First-principles data

When cubic ZrTe$_3$O$_8$ (space group Ia-3) is calculated with PBE0, the lattice constant a is 11.457 Å. In experiments on ZrTe3O8 (Ia-3), a = 11.308 Å (293 K, diffraction).

When orthoferrite TmFeO$_3$ is calculated with PBE, the electronic permittivity is 12.1.

When monoclinic copper diphosphide (CuP$_2$) (space group P2$_1$/c) is calculated with BEEF-vdW, the volume is 16.6 Å³/atom. In experiments on it, the volume is 16.14 Å³/atom (diffraction).

When InBr (space group Cmcm) (on the r2SCAN+rVV10 structure) is calculated with r²SCAN+rVV10 with independent particles and r²SCAN+rVV10's gap, the electronic permittivity is 7.80. In the lab, it shows an electronic permittivity of 6.5.

When orthorhombic antimony sulfide bromide (SbSBr) (space group Pnma) is calculated with rVV10, the volume is 27.6 Å³/atom. Experiment gives it a volume of 26.18 Å³/atom (diffraction).

We ran PBE on rutile-type zinc(II) fluoride and found that its isotropic shear modulus is 33.7 GPa, its isotropic Young's modulus is 90.5 GPa, its isotropic Poisson's ratio is 0.343, its elastic constant C11 is 111 GPa, its elastic constant C12 is 79.0 GPa and its elastic constant C13 is 81.6 GPa. Experimentally, it has a shear modulus of 39.33 GPa (rutile, 298 K, Hill average of single-crystal constants, ultrasonic pulse), a Poisson's ratio of 0.341 (rutile, 298 K, Hill average of single-crystal constants, ultrasonic pulse), a C11 of 125.5 GPa, a C12 of 91.8 GPa and a C13 of 83 GPa.

We ran r²SCAN+U on thortveitite-type dimanganese diphosphate and found that its lattice constant a is 6.646 Å, its lattice constant b is 8.598 Å, its lattice constant c is 4.550 Å and its cell angle β is 102.63 degrees. In experiments on it, a = 6.62, b = 8.578, c = 4.538 Å (powder, 296 K, X-ray diffraction, on the paper's own axes).

When hübnerite (manganese tungsten oxide) is calculated with BLYP (remark: the highest of several in any direction), the LO phonon at Γ is 780 cm⁻¹.

We ran HSE06 on orthorhombic SnGaKSe$_4$ (space group I222) and found that its volume is 33.0 Å³/atom.

We ran rVV10 on β-silver monoiodide (space group P6$_3$mc) and found that its elastic constant C33 is 41.0 GPa, its elastic constant C44 is 3.3 GPa and its elastic constant C66 is 3.9 GPa. Measurements on AgI (P63mc) find a C33 of 35.4 GPa (wurtzite, 298 K), a C44 of 3.7 GPa (wurtzite, 298 K) and a C66 of 3.99 GPa (wurtzite, 298 K).

We ran vdW-DF2 on corundum-type dititanium trioxide (space group R-3c) and found that its longitudinal speed of sound is 8.44 km/s, its transverse speed of sound is 4.39 km/s and its Debye temperature is 657 K. Experimentally, Ti2O3 (R-3c) has a longitudinal speed of sound of 8.523 km/s (α-Al2O3 type, 300 K, Hill average of single-crystal constants, ultrasonic pulse), a transverse speed of sound of 4.543 km/s (α-Al2O3 type, 296 K, Hill average of single-crystal constants, ultrasonic pulse) and a Debye temperature of 674 K (calorimetric, specific heat).

When monoclinic LaSbS$_2$Br$_2$ (space group P2$_1$/c) is calculated with PBE, the formation energy is -1.32 eV/atom.

We ran r2SCAN on CsMnBr3 (space group P63/mmc) and found that its isotropic shear modulus is 6.89 GPa, its isotropic Young's modulus is 17.9 GPa, its isotropic Poisson's ratio is 0.301, its elastic constant C11 is 27.3 GPa, its elastic constant C12 is 9.2 GPa and its elastic constant C13 is 5.5 GPa.

When MnP-type NiSi (space group Pnma) is calculated with BLYP, the isotropic shear modulus is 69.6 GPa, the isotropic Young's modulus is 178 GPa, the isotropic Poisson's ratio is 0.279, the elastic constant C11 is 224 GPa, the elastic constant C12 is 124 GPa and the elastic constant C13 is 83.1 GPa. When NiSi (Pnma) is measured, the Young's modulus is 132 GPa (average for polycrystalline thin film).

When 1T-CrTe2 (space group P-3m1) is calculated with BEEF-vdW, the spin moment of Cr is 2.86 μB.

When Co2SiO4 (space group Pnma) is calculated with HSEsol, the Debye temperature is 579 K. Experimentally, it has a Debye temperature of 551 K (300 K, from elastic constants).

We ran PBEsol on α-anhydrous cadmium sulfate and found that its formation energy is -1.44 eV/atom. In experiments on it, the formation enthalpy is -925.9 kJ/mol, or -1.599 eV/atom (298 K).

When orthorhombic Sr$_2$V$_3$O$_{18}$Se$_5$ (space group Pnma) is calculated with HSE06, the spin moment of V is 0.70 μB.

We ran HSE06+D3 on tetragonal zirconium(IV) oxide (remark: of the electrons alone, at long wavelengths) and found that its refractive index is 2.18 and its birefringence is 0.0881. When ZrO2 (baddeleyite, P21/c) is measured, the size of the birefringence is 0.07 (greatest minus least index). When ZrO2 (tetragonal, P42/nmc) is measured, the refractive index is 2.05 (film, visible region, approximate).

We ran HSEsol on monoclinic CuF2 (space group P21/c) and found that its spin moment of Cu is 0.81 μB. In the lab, it shows an ordered moment of 0.75 μB (monoclinic distorted rutile, for Cu, neutron powder diffraction).

When Bi7O5F11 (space group C2) is calculated with HSE06 (remark: it relaxed far from the starting structure), the volume is 15.2 Å³/atom. Experiment gives Bi7O5F11 (C2) a volume of 14.85 Å³/atom (293 K, diffraction).

When rock salt titanium(III) nitride (space group Fm-3m) is calculated with AM05 (remark: the same as its TO mode, since it is a metal in this method), the LO phonon at Γ is 537 cm⁻¹.

When Ti2CS (space group P63/mmc) is calculated with revPBE, the lattice constant a is 3.220 Å and the lattice constant c is 11.317 Å. Experimentally, it has a = 3.2, c = 11.2 Å (hexagonal).

We ran LAK on B2 RhHf and found that its volume is 17.9 Å³/atom. Measurements on it find a volume of 16.80 Å³/atom (diffraction).

We ran vdW-DF-cx on FeB-type manganese monoboride and found that its lattice constant a is 5.396 Å, its lattice constant b is 2.970 Å and its lattice constant c is 4.087 Å. Experiment gives it a = 5.56, b = 2.977, c = 4.145 Å (diffraction, on the paper's own axes).

We ran BLYP on B2 iron monoaluminide and found that its net magnetic moment is 0.33 μB/atom.

We ran optB88-vdW on Heusler FeCo$_2$Si and found that its net magnetic moment is 1.35 μB/atom. As measured, it has a saturation moment per atom of 1.5 μB (Heusler L2_1, low temperature magnetometry).

We ran PBE on orthorhombic PtCaO$_3$ (space group Cmcm) and found that its elastic constant C33 is 295 GPa, its elastic constant C44 is 59.6 GPa and its elastic constant C66 is 71.4 GPa.

We ran BLYP on Ag8SiS6 (space group Pna21) (remark: it relaxed far from the starting structure) and found that its formation energy is -0.23 eV/atom.

We ran G0W0 from r²SCAN on orthorhombic diantimony triselenide (space group Pnma) (structure from r2SCAN with the rVV10 vdW correction) and found that its calculated least direct gap is 1.49 eV. In the lab, Sb2Se3 (Pnma) shows a smallest direct gap of 1.22 eV.

We ran LAK on orthorhombic barium manganese tetrafluoride (BaMnF$_4$) (space group Cmc2$_1$) and found that its spin moment of Mn is 4.19 μB. When it is measured, the ordered moment is 4.8 μB (for Mn, neutron diffraction).

When rock salt scandium(III) nitride is calculated with r2SCAN, the lattice constant a is 4.508 Å. Experiment gives ScN (Fm-3m) a = 4.496 Å (face-centred cubic).